Formula	Space group	System	Functional	Remark	Volume [A^3/atom]	observed
TiS₂	P6₃mc	-	rev-vdW-DF2	-	19	TiS2 (C2/m): volume 39.12 Å³/atom (diffraction)
Ti₂TaCr	P4/mmm	-	GGA-PBEsol	-	15	-
HfTi4N5	I4/mmm	+2.25% uniaxial strain along [110]	PET-MAD-S 1.6 (machine-learned potential)	-	10	-
Rb₂Se₅	C2/m	-	r²SCAN	-	32	Rb2Se5 (P212121): volume 32.22 Å³/atom (diffraction)
Pd2CuAl	Fm-3m	-	GGA-PBEsol	-	13	-
FePt₄Zn	P4/mmm	(001) plane strained biaxially by -3%	SCAN+rVV10	-	14	-
CoAlNO	Pmc2₁	-	GGA-PBEsol	not the ground state	11	-
PbSb₂O₆	P3̄1m	-	GGA-PBEsol	-	15	volume 14.54 Å³/atom (diffraction)